Computed values

cubic K<sub>2</sub>TaCl<sub>6</sub> (potassium hexachlorotantalate(IV)) [Fm-3m, No. 225]
functional: r2SCAN
D(E) averaged from about 0.2 eV below to about 0.2 eV above E<sub>F</sub>: 0.818 states/eV per atom

pyrochlore La2Ti2O7 [Fd-3m], -1.5% uniaxial strain along [110]
functional: PBE
cell volume per atom: 13.0 Å^3/atom
experimental value: unstrained La2Ti2O7 (P21): volume = 12.65 Å³/atom (diffraction)

orthorhombic Hf<sub>7</sub>NbSi<sub>8</sub> [Pmmm, No. 47]
functional: PBE
remark: doubtful: it includes the strain energy of another functional's geometry
formation energy: -0.45 eV atom⁻¹

trigonal ZrHf<sub>3</sub>S<sub>8</sub> [P-3m1, No. 164]
functional: rev-vdW-DF2
orientationally averaged effective hole mass (harmonic average): 0.745 m0

trigonal Te [P3121], +1.5% uniaxial strain along [11-20], other dimensions held
functional: MACE-MPA-0+D3(BJ) (machine-learned potential)
remark: doubtful: it relaxed to a cell whose proportions differ from the given one's by over 8%
lowest zone-centre optic mode frequency (negative when imaginary): 61.75 cm^-1

trigonal GaScYN<sub>3</sub> [P3m1, No. 156]
functional: AM05
average electron effective mass: 0.36 m0

tetragonal PbGeP<sub>2</sub> [I-42d, No. 122]
functional: PBEsol
cell volume per atom: 23.0 Å^3/atom

NbZr3O8 [I4/mmm], at 6 GPa
functional: r2SCAN
cell volume per atom: 10.6 Å^3/atom

hexagonal Fe<sub>5</sub>Y [P6/mmm, No. 191]
functional: MACE-MPA-0 (machine-learned potential)
cell volume per atom: 14.8 Å^3/atom
experimental value: volume = 13.90 Å³/atom (diffraction)

orthorhombic ZrHf<sub>3</sub>O<sub>8</sub> [Pmm2, No. 25]
functional: HSE06@PBE
calculated direct gap E<sub>g</sub>,dir: 6.497 eV

rhombohedral ReW<sub>3</sub> [R-3m, No. 166]
functional: PBEsol
cell volume per atom: 15.4 Å^3/atom

gallium-I, -2.4% biaxial strain in the (001) plane
functional: SevenNet-0 (machine-learned potential)
remark: doubtful: it relaxed to a cell whose proportions differ from the given one's by over 8%; without LO-TO splitting
highest optical phonon frequency at Γ: 187 cm^-1
experimental value: unstrained Ga (Cmce): highest zone-centre phonon = 246 cm⁻¹ (Raman scattering)

orthorhombic Al<sub>3</sub>PAs<sub>2</sub> [Cmc2<sub>1</sub>, No. 36], +3% uniaxial strain along [010], other dimensions held
functional: rSCAN
orientationally averaged effective hole mass (harmonic average): 0.359 m0
E<sub>strain</sub>: 8.855 meV atom⁻¹
uniaxial stress (+ tensile, − compressive): 4.230 GPa

rhombohedral Pb<sub>4</sub>Fe<sub>3</sub>Ru [R3, No. 146], on the lattice of RuFe3Sn4
functional: PBE
total magnetic moment per atom: 0.69 Bohr magnetons per atom

orthorhombic Co<sub>3</sub>FeY<sub>2</sub>B<sub>4</sub> [C222, No. 21], +3.6% uniaxial strain along [001], other dimensions held
functional: PBEsol
average nearest-neighbor distance: 2.166 angstrom
min. B–1NN distance: 1.978 angstrom
longest center-to-vertex distance in the B coordination polyhedron: 2.010 angstrom

InAlTe3 [Cm]
functional: r2SCAN+D4
remark: doubtful: it includes the strain energy of another functional's geometry
formation energy: -0.38 eV atom⁻¹

cubic HfZrSr<sub>2</sub>O<sub>6</sub> [Fm-3m, No. 225]
functional: r2SCAN
cell volume per atom: 14.1 Å^3/atom

rhombohedral Ti<sub>2</sub>ZnCdO<sub>6</sub> [R3, No. 146]
functional: PBEsol
cell volume per atom: 10.9 Å^3/atom

ZrVN2 [P-6m2]
functional: PBE
cell volume per atom: 10.4 Å^3/atom

tetragonal AlCd<sub>3</sub> [P4/mmm, No. 123]
functional: PBEsol
D(E) averaged from about 0.2 eV below to about 0.2 eV above E<sub>F</sub>: 0.386 states/eV per atom

trigonal Ga<sub>3</sub>InN<sub>3</sub>Sb [P3m1, No. 156], +1% biaxial strain in the (0001) plane
functional: rev-vdW-DF2
(0001) out-of-plane strain: -0.354 %

CsCl-type RuSc, +3% uniaxial strain along [110]
functional: PW91
D(E) averaged from about 0.2 eV below to about 0.2 eV above E<sub>F</sub>: 0.926 states/eV per atom
mean Fermi velocity ⟨v<sub>F</sub>⟩: 5.111 10⁵ m/s
E<sub>strain</sub>: 6.091 meV atom⁻¹
uniaxial stress (+ tensile, − compressive): 3.817 GPa

zincblende zinc selenide [F-43m, No. 216], +2% biaxial strain in the (001) plane
functional: GW (G0W0 from PBE)
calculated E<sub>g</sub>: 2.17 eV
experimental value: ZnSe (F-43m): band gap = 2.7 eV (p-type)

rhombohedral ScInO<sub>3</sub> [R32, No. 155]
functional: PBE
average electron effective mass: 0.35 m0